Computed values

## AlGaMg₃Se₆ [R3m, #160], uniaxial strain ∥ [11̄00]: -1.5%
rVV10 results
volume: 25.2 Å3/atom

## Sn3NO4F3 [R3], at 10 GPa
vdW-DF3-opt2 results
volume: 13.2 Å3/atom

## AgAl₂Cu [I4̄m2, #119]
PET-OMat-S (machine-learned potential) results
volume: 15.2 Å3/atom

## KMg₄Sr [F4̄3m, #216]
DFT-r2SCAN results
volume: 32.5 Å3/atom

## CdSe [R3m, #160]
Stillinger-Weber (force field) results
volume: 27.7 Å3/atom
measured: CdSe (P63mc): volume = 28.05 Å³/atom (diffraction)

## Pd9InSb2 [P-3m1]
SevenNet-0 (machine-learned potential) results
volume: 16.6 Å3/atom

## C₄SiTi₂W [P3m1, #156]
DFT-PBEsol results
volume: 12.2 Å3/atom

## BaCu₂HfSe₄ [I222, #23]
rMS-RPBEl results
volume: 28.2 Å3/atom

## MoNb₄Ta [Cmmm, #65]
rVV10 results
volume: 18.3 Å3/atom

## AsBaGeRh₂ [I4mm, #107], biaxially strained by +1.5% in the (001) plane
DFT-r2SCAN results
volume: 21.9 Å3/atom

## LaO₆PoRh [P312, #149]
PET-MAD-S 1.6 (machine-learned potential) results
volume: 14.5 Å3/atom

## calcite-type BGaO₃, uniaxial strain ∥ [0001]: +0.8%
PET-MAD-S 1.6 (machine-learned potential) results
volume: 8.6 Å3/atom
measured: unstrained BGaO3 (R-3c): volume = 8.53 Å³/atom (100 K, diffraction)